{"formula": "NbPt", "sg": "No. 123", "case": "lattice fixed to that of NbRh", "xc": "DFT (PBEsol)", "lowest optical phonon at the zone centre (negative if imaginary) [cm⁻¹]": 167.7}
{"formula": "NiAgBi4", "sg": "No. 123", "xc": "MACE-MPA-0 (machine-learned potential)", "lowest optical phonon at the zone centre (negative if imaginary) [cm⁻¹]": 39.17}
{"formula": "tungsten diarsenide (WAs2)", "sg": "No. 181", "case": "lattice fixed to that of TaAs2", "xc": "DFT (PBEsol)", "mean distance to the nearest neighbour [Å]": 2.775, "mean distance from the W site to its 10 nearest neighbours [Å]": 2.793}
{"formula": "Rb2NaKH4", "sg": "No. 65", "xc": "BEEF-vdW", "remark": "without LO-TO splitting", "top optical phonon [cm-1]": 828}
{"formula": "Nb3Ru2Mo", "sg": "No. 38", "xc": "PBEsol+DMFT", "theoretical band gap [eV]": 0.00}
{"formula": "Sr2MnO3", "sg": "Immm", "xc": "DFT (PBEsol)", "energy of formation [eV/atom]": -2.43}
{"formula": "Rb2AgIrCl6", "sg": "P-3m1", "xc": "DFT (PBEsol)", "bulk modulus [GPa]": 13}
{"formula": "Zn3Hg3Se5Te", "sg": "P3m1", "xc": "DFT-LDA", "remark": "doubtful: it includes the strain energy of another functional's geometry", "energy of formation [eV/atom]": -0.33}
{"formula": "RbScGeCl6", "sg": "No. 149", "case": "-2.25% biaxial strain in (10-10), no Poisson relaxation", "xc": "DFT (PBEsol)", "remark": "without LO-TO splitting", "top optical phonon [cm-1]": 314}
{"formula": "MnZnO2", "sg": "No. 115", "xc": "r2SCAN meta-GGA", "density [g/cm³]": 5.042, "mean distance to the nearest neighbour [Å]": 1.997, "mean distance from Zn to its 4 nearest neighbours [Å]": 1.981, "mean distance from Mn to its 4 nearest neighbours [Å]": 2.044}
{"formula": "CsScCdBr6", "sg": "No. 149", "case": "lattice fixed to that of CsScCdCl6", "xc": "r2SCAN meta-GGA", "lowest optical phonon at the zone centre (negative if imaginary) [cm⁻¹]": 28.19, "mean electronic relative permittivity": 3.289, "long-wavelength refractive index (mean over directions)": 1.813, "birefringence (extraordinary less ordinary index)": -0.120}
{"formula": "Ni3Sn", "sg": "P63/mmc", "case": "-0.8% biaxial strain in the (10-10) plane", "xc": "WC", "density of states within about 0.2 eV of the Fermi level [states/eV per atom]": 0.587}
{"formula": "Cd2MgSeTe2", "sg": "No. 156", "xc": "DFT (PBEsol)", "lowest optical phonon at the zone centre (negative if imaginary) [cm⁻¹]": 26.82, "mean lattice thermal conductivity at 300 K [W/(m K)]": 4.054, "lattice thermal conductivity across the c axis at 300 K [W/(m K)]": 4.304, "mean lattice thermal conductivity at 300 K with a single isotope of each element [W/(m K)]": 4.118}
{"formula": "InAlN2", "sg": "No. 166", "case": "under 2.5 GPa", "lab value": "Al0.5In0.5N (alloy, wurtzite, P63mc): optical gap 2.56 eV (film, sputtered on sapphire, degenerate n-type 10^20-10^21 cm-3, Burstein-Moss shifted)", "xc": "r²SCAN-L", "theoretical smallest direct gap [eV]": 2.651}
{"formula": "WV3C4", "sg": "Pmm2", "xc": "r²SCAN+SOC", "volume [Å³/atom]": 9.5}
{"formula": "RbLiHgF6", "sg": "No. 149", "xc": "PET-MAD-S 1.6 (machine-learned potential)", "energy of formation [eV/atom]": -1.96}
{"formula": "L21 HfNi2Ga", "lab value": "volume 13.81 Å³/atom (diffraction)", "xc": "DFT (PBEsol)", "volume [Å³/atom]": 13.5}
{"formula": "TaTiMn4", "sg": "F-43m", "xc": "DFT-LDA", "density of states within about 0.2 eV of the Fermi level [states/eV per atom]": 1.683, "largest spin moment on one atom [μB]": 0.000}
{"formula": "Sc2TiSnO7", "sg": "No. 8", "xc": "DFT (PBEsol)", "energy of formation [eV/atom]": -2.90}
{"formula": "CuCd2GaSe4", "sg": "No. 82", "xc": "PBEsol+U", "theoretical smallest direct gap [eV]": 0.459}
{"formula": "SrSnO2", "sg": "No. 59", "xc": "SevenNet-0 (machine-learned potential)", "energy of formation [eV/atom]": -2.04}
{"formula": "Gd3NiAg2", "sg": "No. 123", "xc": "DFT (PBEsol)", "bulk modulus [GPa]": 74}
{"formula": "CuInSiS4", "sg": "No. 82", "case": "+0.5% isotropic strain within the (001) plane", "xc": "r2SCAN meta-GGA", "static permittivity": 9.0}
{"formula": "Cu2In", "sg": "No. 63", "case": "+1.5% isotropic strain within the (001) plane", "xc": "HISS", "density of states within about 0.2 eV of the Fermi level [states/eV per atom]": 0.212, "energy relative to the unstrained cell [meV/atom]": 2.317, "mean in-plane stress, positive in tension [GPa]": 1.526}